rhombohedral CsGeBr₃ (R3m); DFT-PBE; formation enthalpy -1.14 eV/atom
Ni₂B (I4/mcm); r2SCAN0; average volume per atom 8.3 Å^3/atom; vs lab value: volume 8.82 Å³/atom (diffraction)
SmPO4 (P21/c); DFT-PBEsol (remark: 4f levels left out); calculated E_g^dir 5.88 eV
CsOs2O6 (Fd-3m); revTPSS; lattice constant a 10.205 angstrom; vs lab value: a = 10.148 Å (beta-pyrochlore, cubic, 300 K, powder XRD)
Nd2Zr2O7 (Fd-3m); BEEF-vdW (remark: 4f levels left out); calculated bandgap 3.68 eV
PbF2 (Fm-3m); DFT-r2SCAN (remark: of the electrons alone, at long wavelengths); refractive index (RI) 1.78; birefringence δ 0.000; vs lab value: refractive index 1.818 (cubic, single crystal, at 400 nm)
wurtzite BeO (P63mc); r2SCAN+D4; elastic stiffness constant C33 509 GPa; elastic stiffness constant C44 151 GPa; elastic stiffness constant C66 171 GPa; vs lab value: C33 491.6 GPa (wurtzite, single crystal, 298 K, adiabatic), C44 153 GPa (bromellite), C66 152 GPa (single crystal)
antiperovskite Ni₃MgC; vdW-DF3-opt2; formation enthalpy -0.15 eV/atom
AsI₃ (R-3); DFT (LDA) (remark: it relaxed far from the starting structure); formation enthalpy -0.19 eV/atom; vs lab value: formation enthalpy -58.2 kJ/mol (D0_5, trigonal, 298 K)
Ta₂MgBa₃O₉ (P-3m1); r2SCAN+D3; lattice constant a 5.762 angstrom; c 7.080 angstrom; vs lab value: a = 5.774, c = 7.094 Å (diffraction)
CuBa₂TeO₆ (C2/m); PBE0; formation enthalpy -1.88 eV/atom
rock-salt CaS (Fm-3m); revPBE; high-frequency dielectric constant 4.85